TPSS gives a neutral Mo vacancy in WMoSe4 in P-6m2 (24-atom cell) a calculated largest gap near EF of 0.244 eV and a calculated electronic gap between occupied and empty levels of 0.000 eV. When Mo0.5W0.5Se2 (monolayer, P63/mmc) is measured, the optical gap is 1.65 eV (monolayer, 12 K, photoluminescence).

PBE predicts that N substituting for O (next to 3 Mg and 2 Zn) in MgZnO2 in P-6m2 (25% N) (remark: doubtful: the moment doesn't fit the electron count, so bands are partly filled on this k-mesh) has a calculated largest gap near EF of 1.081 eV and a calculated electronic gap between occupied and empty levels of 0.000 eV. As measured, Mg0.5Zn0.5O (alloy) has a band gap of 4.5 eV (film, metastable solid solution).

PBEsol gives trigonal Ga3Al3P2As4 in P3m1 a calculated largest gap near EF of 1.000 eV and a calculated electronic gap between occupied and empty levels of 1.000 eV.

PBE predicts that substitutional boron on the carbon site in zinc-blende tin monocarbide in F-43m (B doping level: 6.25%) (remark: doubtful) has a calculated largest gap near EF of 0.543 eV.